compound	symmetry	case	measured	functional	remark	result
Ge3SeSnTe3	#8	v_Te (q = 0) (next to 4 Ge and 2 Sn), 48 atoms per supercell	-	DFT-HSE06	doubtful	calculated largest energy gap near the Fermi level 0.256 eV
F6Ni2Sr	#162	Fe_Ni, 1-in-6 replacement	-	DFT-HSE06	doubtful	calculated largest energy gap near the Fermi level 3.598 eV
Cd6HgTe7	#160	-	-	DFT-HSE06	-	calculated largest energy gap near the Fermi level 1.064 eV; calculated occupied-unoccupied gap 1.064 eV
In2GaAl3As6	P3m1	neutral Al vacancy (site 1 of 3), 36-atom cell	-	DFT-HSE06	-	calculated largest energy gap near the Fermi level 0.345 eV; calculated occupied-unoccupied gap 0.000 eV; largest local magnetic moment (spin contribution) 0.090 μ_B
Sb2Se3	#11	-	Sb2Se3 (orthorhombic, Pnma): band gap 1.2 eV (0 K, approximate)	DFT-HSE06	-	calculated largest energy gap near the Fermi level 0.526 eV; calculated occupied-unoccupied gap 0.526 eV
tetragonal OPb	-	Mo_Pb, 1-in-16 replacement	undoped OPb (tetragonal alpha-OPb (litharge), P4/nmm): band gap 1.8 eV (single crystal, reflectivity)	DFT-HSE06	-	calculated largest energy gap near the Fermi level 0.980 eV; calculated occupied-unoccupied gap 0.250 eV; cell spin magnetic moment 1.998 μ_B; largest local magnetic moment (spin contribution) 1.704 μ_B
zinc-blende CdSe	-	Be_Cd, 1-in-16 replacement	undoped CdSe (zincblende, F-43m): band gap 1.7 eV (300 K)	TM	-	calculated largest energy gap near the Fermi level 0.869 eV; calculated occupied-unoccupied gap 0.869 eV
chalcopyrite CuGaTe2	I-42d	Bi substituting for Cu, 1 in 8	undoped CuGaTe2 (chalcopyrite, I-42d): band gap 1.23 eV	DFT-HSE06	-	calculated largest energy gap near the Fermi level 0.878 eV; calculated occupied-unoccupied gap 0.000 eV
Cd3SSe6Zn4	#8	Ga_Zn (site 3 of 4), 1-in-12 replacement	-	DFT-HSE06	-	calculated largest energy gap near the Fermi level 1.613 eV; calculated occupied-unoccupied gap 0.000 eV
Pb4S4SeSn	#8	v_S (q = 0) (site 1 of 4), 30 atoms per supercell	-	DFT-PBEsol	-	calculated largest energy gap near the Fermi level 0.235 eV; calculated occupied-unoccupied gap 0.235 eV
CaIrO3-type GeMgO3	-	Sr_Mg, 1-in-6 replacement	undoped GeMgO3 (Pbca): optical gap 5.68 eV (polycrystal, 295 K, diffuse reflectance)	DFT (LDA)	-	calculated largest energy gap near the Fermi level 2.672 eV; calculated occupied-unoccupied gap 2.672 eV
SSb4Te5	#6	Bi_Te (site 5 of 5), 5% Bi substitution	-	TASK	-	calculated largest energy gap near the Fermi level 0.528 eV; calculated occupied-unoccupied gap 0.000 eV
BeCN2	#122	B_Be, 1-in-12 replacement	-	HISS	-	calculated largest energy gap near the Fermi level 4.674 eV; calculated occupied-unoccupied gap 0.179 eV; cell spin magnetic moment 1 μ_B; largest local magnetic moment (spin contribution) 0.079 μ_B
CrZnSF5	P1	-	-	HISS	-	calculated largest energy gap near the Fermi level 3.538 eV; calculated occupied-unoccupied gap 3.538 eV; largest local magnetic moment (spin contribution) 2.581 μ_B
high-pressure clinoenstatite (MgO3Si)	#15	Pb_Si, 12.5% Pb substitution	undoped MgO3Si (enstatite, Pbca): band gap 8.8 eV (300 K, normal-incidence specular reflectance)	B3LYP	-	calculated largest energy gap near the Fermi level 4.499 eV; calculated occupied-unoccupied gap 4.499 eV
CdF6Ni	#148	Zn_Cd, 1-in-4 replacement	-	WC	-	calculated largest energy gap near the Fermi level 1.060 eV; calculated occupied-unoccupied gap 1.060 eV